DFT results

La3PtCu [C2/m] was studied in r2SCAN, where its length of lattice vector a equals 20.44 Å, its b lattice parameter equals 4.076 Å, its c lattice constant equals 6.885 Å, its calculated density equals 7.933 g cm⁻³, its average nearest-neighbor distance equals 2.873 Å and its interaxial angle β in the conventional cell equals 99.65 degrees. In experiments on YIr2Si2 (P4/nmm), a = 4.072, c = 9.72 Å (293 K, diffraction). CaBe2Ge2-type YIr2Si2 was studied in r2SCAN, where its length of lattice vector a equals 4.111 Å and its c lattice constant equals 9.830 Å. Within r2SCAN, beryllium replacing silicon (BeSi) in Hf5Si3 [P63/mcm] (1 out of 12) is found to have a length of lattice vector a of 7.845 Å, a c lattice constant of 5.493 Å, an average distance from the impurity site to the 11 nearest atoms of 2.863 Å and a lattice volume change on a per-atom basis of -0.282 %. Selenium replacing sulfur (SeS) (next to 5 Pb and 1 Sn) in Pb6SnS7 [R-3] (14.3% Se substitution) was studied in HSE06 (remark: doubtful: the cells may differ in a second way, such as a distortion that only some of them made, so their differences needn't come from the stated change), where its length of lattice vector a equals 11.21 Å, its c lattice constant equals 10.41 Å and its lattice volume change on a per-atom basis equals 2.274 %. Lanthanum replacing yttrium (LaY) in YZnIn2 [P4/mmm] (1 out of 8) was studied in r2SCAN, where its length of lattice vector a equals 4.489 Å, its c lattice constant equals 4.517 Å, its average distance from the impurity site to the 12 nearest atoms equals 3.238 Å and its lattice volume change on a per-atom basis equals 1.618 %. Within r2SCAN, Nb substituting for Al in V3Al [Pm-3n] (25% Nb) is found to have a length of lattice vector a of 4.804 Å, an average distance from the impurity site to the 12 nearest atoms of 2.723 Å and a lattice volume change on a per-atom basis of 1.361 %. Bi substituting for Hf (next to 3 N) in Hf3Zr3CN3 [Cm] (1 in 9) was studied in r2SCAN, where its length of lattice vector a equals 5.643 Å, its b lattice parameter equals 3.258 Å, its c lattice constant equals 16.23 Å, its average distance from the impurity site to the 3 nearest atoms equals 2.919 Å and its lattice volume change on a per-atom basis equals 2.681 %. Within r2SCAN, As substituting for Li (site 1 of 3) in Li7TaO6 [R3] (1 in 14) is found to have a length of lattice vector a of 5.815 Å, a c lattice constant of 14.47 Å, an average distance from the impurity site to the 3 nearest atoms of 2.051 Å and a lattice volume change on a per-atom basis of 10.59 %.